Simulation summary

Within PBEsol, ScHf3Zr2 (P-62m) is found to have an atomic volume of 22.0 Å^3/atom.
Within PBEsol, TiMg6O8 (Fm-3m) (+0.75% uniaxial strain along [001]) is found to have a strain energy per atom of 0.313 meV per atom and a uniaxial stress (tension positive) of 1.500 GPa.
Within r2SCAN+D3(BJ), YClBr2 (C2/m) (+0.75% biaxial strain in the (001) plane) is found to have a calculated minimum direct band gap of 4.388 eV.
Within HSE06, SrCaPb2TeSeS2 (Pm) is found to have a ΔE_f of -1.32 eV/atom.
Within r2SCAN+D3(BJ), Au2TlSb (Pm) (remark: doubtful: it includes the strain energy of another functional's geometry) is found to have a ΔE_f of -0.01 eV/atom.
Within r2SCAN+D4, mercuric peroxide (HgO2) (Pa-3) is found to have an atomic volume of 13.6 Å^3/atom. In experiments on HgO2 (Pbca), the volume is 14.62 Å³/atom (diffraction).
WVTe4 (R3m) (on the lattice of WMoTe4) was studied in HSE06, where its calculated bandgap energy equals 0.51 eV.
ordered In0.25Ga0.75As0.5Sb0.25P0.25 (Pm) was studied in PBEsol, where its lowest zone-center optical phonon frequency (negative if imaginary) equals 38.15 cm⁻¹.
ordered Au2AgZn0.5Cd0.5 (I4/mmm) (+3% uniaxial strain along [110], other dimensions held) was studied in HSE03, where its calculated bandgap energy equals 0.00 eV.
LaNi2As2 (I4/mmm) (+0.75% biaxial strain in the (001) plane) was studied in r2SCAN, where its lattice parameter a equals 4.144 Å, its unit-cell parameter c equals 10.07 Å, its crystal density equals 7.796 g/cm^3, its mean nearest-neighbour distance equals 2.539 Å, its minimum distance from Ni to its nearest neighbors equals 2.364 Å and its maximum first-shell bond length around nickel equals 2.364 Å. Experimentally, unstrained LaNi2As2 (tetragonal ThCr2Si2-type, I4/mmm) has c = 9.93 Å (diffraction).
Within HSE06, RuLa2Ca2 (P4/mmm) is found to have a mean density of states in a window of roughly ±0.2 eV centred on E_F of 0.657 states/eV per atom.
ZnSn3O4 (Pm) was studied in DD-r2SCANH, where its calculated minimum direct band gap equals 2.482 eV.
In2Ba3O6 (I4/mmm) (+2% biaxial strain in the (110) plane) was studied in PBEsol, where its static relative permittivity equals 35.0.
elemental tin (Sn) (Fm-3m) was studied in PBEsol, where its atomic volume equals 26.4 Å^3/atom. Measurements on Sn (I41/amd) find a volume of 27.06 Å³/atom (298 K, diffraction).
ZnGeSe2 (R3m) was studied in LDA, where its atomic volume equals 22.6 Å^3/atom.
Within r2SCAN+D4, Zn2CdCaS4 (Amm2) (-1.5% uniaxial strain along [100]) is found to have a mean clamped-ion dielectric constant of 5.025 and a mean long-wavelength refractive index of 2.242.
Within MACE-MPA-0 (machine-learned potential), Al6SbAs5 (Cm) is found to have a max. Γ phonon freq. (computed cell) of 341.7 cm⁻¹.
Within N12-SX, ordered Sn0.25Ge0.75S (Pm) is found to have a calculated bandgap energy of 1.59 eV. When Sn0.25Ge0.75S (Pnma) is measured, the band gap is 1.4 eV (nanostructure, diffuse reflectance).
VMoP (P-62m) (on the lattice of NbVP) was studied in vdW-DF, where its mean density of states in a window of roughly ±0.2 eV centred on E_F equals 0.922 states/eV per atom.
ordered CdSe0.6Te0.4 (Imm2) was studied in PBEsol, where its ΔE_f equals -0.49 eV/atom.
Within MACE-MPA-0 (machine-learned potential), ordered WGe0.5Si1.5 (C2) is found to have a bulk modulus B_0 of 291 GPa.
Within HISS+SOC, polonium(IV) oxide (PoO2) (Fm-3m) (+3% biaxial strain in the (001) plane, other dimensions held) is found to have a calculated bandgap energy of 2.15 eV.
Within r2SCAN, Ni8PtPdCo2 (C2/m) is found to have a crystal density of 10.73 g/cm^3, a mean nearest-neighbour distance of 2.485 Å, a lattice parameter a of 7.174 Å, a b of 7.176 Å, a unit-cell parameter c of 5.637 Å and a lattice parameter β (conventional cell) of 108.5 °.
Within PBE0, ZnHg2Pb2S5 (I-4m2) (on the lattice of Cd2Hg2ZnS5) is found to have a calculated bandgap energy of 1.88 eV.